Compound  Space group  Theory  Result  measured
Fe-Rh-Pt compound FeRh2Pt  Pmm2, orthorhombic  r²SCAN  states at the Fermi level per eV per atom of its element (Fe 3d) 0.79; states at the Fermi level per eV per atom of its element (Rh 4d) 1.45; states at the Fermi level per eV per atom of its element (Pt 5d) 0.58  -
N-phase NaNbO3  -  HSE06  computed least direct gap 4.30 eV; computed band gap with spin-orbit coupling 4.27 eV  NaNbO3 (Pbcm): smallest direct gap 4.45 eV (295 K, spectroscopic ellipsometry), band gap 3.4 eV (photoconductivity)
Zn2CoF6  R3  r2SCAN+U shifted to the HSE06 gap  refractive index at 589 nm (across c) 1.52; refractive index at 589 nm (along c) 1.51  -
L21 Pd2SnYb  -  r²SCAN  colour CIELAB (L*) 82; colour CIELAB (a*) -3; colour CIELAB (b*) 25; colour CIELAB (C*) 25  -
ordered Hf0.75Ti0.25N  R-3m, rhombohedral  r²SCAN  states at the Fermi level per eV per atom of its element (Hf 5d) 0.39; states at the Fermi level per eV per atom of its element (Ti 3d) 0.90; states at the Fermi level per eV per atom of its element (N 2p) 0.097  -
WMoC2  Pmm2  r²SCAN  electrons per atom (filled shells, W 5d) 4.6; band centre from the Fermi level (filled shells, W 5d) -3.84 eV; electrons per atom (filled shells, Mo 4d) 4.9; band centre from the Fermi level (filled shells, Mo 4d) -3.49 eV; electrons per atom (filled shells, C 2p) 3.3; band centre from the Fermi level (filled shells, C 2p) -3.99 eV  -
YbCrMnP2  I-4m2  r²SCAN  resistivity times mean free path along worst axis 26.3 ×10⁻¹⁶ Ω m²; spin polarisation of current -47 %  -
Ba2GePt6Si  C2/m, monoclinic  r²SCAN  mean Bader basin volume (Ba) 24.7 Å³; mean Bader basin volume (Pt) 23.1 Å³; mean Bader basin volume (Ge) 15.2 Å³; mean Bader basin volume (Si) 10.6 Å³  -